Computed values

HSE06@PBE predicts that a sheet of WTe2 (+1.6% uniaxial strain in its plane, at right angles to a shortest lattice vector, other dimensions held) has an ionisation energy of 4.79 eV.
PBE+D3(BJ) gives TaSnTe4 (P2/m) a computed E_g of 0.00 eV.
GGA-PBEsol predicts that a freestanding sheet of ZrMo₂O₈ (+1.6% in-plane uniaxial strain perpendicular to the shortest lattice vector) has an electron affinity χ of 5.55 eV.
PET-MAD-S 1.6 (machine-learned potential) predicts that Hf2VPtSi4 (Pm) (+2% uniaxial strain along [100], other dimensions held) has an energy difference ΔE with respect to the unstrained lattice of 4.752 meV/atom and a uniaxial stress (tension positive) of 4.662 GPa.
GGA-PBEsol gives TaNb2MoC3 (R3m) (remark: doubtful: it includes the strain energy of another functional's geometry) an enthalpy of formation of -0.56 eV atom⁻¹.
vdW-DF-cx predicts that BN (P-6m2) (at 4 GPa) has a computed E_g of 4.16 eV. As measured, BN (P-6m2) at ambient pressure has an optical gap of 6.04 eV (deep-UV cryogenic micro-photoluminescence of the exciton).
GGA-PBEsol predicts that GaAlBN₃ (No. 156) (at 2.5 GPa) has a unit-cell edge length a of 2.952 Å, a unit-cell edge length c of 7.283 Å, a volumetric mass density of 4.519 g/cm3, a mean nearest-neighbor separation of 1.728 Å, a distance from nitrogen to the closest atom in its first coordination shell of 1.510 Å and a distance from N to its farthest first-shell neighbor of 1.926 Å.
MACE-MPA-0 (machine-learned potential) gives a freestanding sheet of NbSe₂ (+0.75% equibiaxial in-plane strain) a min. optical phonon freq. at Γ (imag. as negative) of 110.0 cm^-1.
GGA-PBE gives Pd₂Pt₂GeSi₃ (No. 6) a volumetric mass density of 10.07 g/cm3, a mean nearest-neighbor separation of 2.461 Å, a unit-cell edge length a of 5.680 Å, a b-axis lattice constant of 3.609 Å, a unit-cell edge length c of 6.113 Å and a β angle of the conventional unit cell of 90.08 °.
PW91 gives Y₃Sc₂InN₆ (No. 10) (-0.75% uniaxial deformation along [100]) an electron effective mass m* of 0.26 mₑ.
AM05 gives C (Fd-3m) a computed E_g of 4.05 eV. Experimentally, it has a band gap of 5.5 eV (diamond, 298 K).
MACE-MPA-0+D3(BJ) (machine-learned potential) gives In4TeSeS2 (P3m1) (+1% biaxial strain in the (0001) plane) a cell volume per atom of 30.3 Å3/atom.
GGA-PBE predicts that InGaSb2 (R-3m) has a cell volume per atom of 26.7 Å3/atom.
GGA-PBE gives PdGe (No. 62) (constrained to the NiGe lattice) a D(E) averaged from about 0.4 eV below to about 0.4 eV above E_F of 0.219 states/eV per atom.
GGA-PBE gives V₃Rh₂PtGa₃ (No. 189) a cell volume per atom of 14.3 Å3/atom.
GGA-PBEsol gives AlNiCu (No. 156) a D(E) averaged from about 0.2 eV below to about 0.2 eV above E_F of 0.536 states/eV per atom, a Drude plasma energy ħω_p averaged over directions of 5.911 eV, a Drude plasma frequency for light polarized in the basal plane of 5.368 eV, a Drude plasma energy ħω_p along the c axis of 6.868 eV, a mean ρ_0 × λ over crystal directions of 8.691 10⁻¹⁶ Ω m² and a basal-plane resistivity scaling figure of merit (ρ_0λ) of 9.018 10⁻¹⁶ Ω m².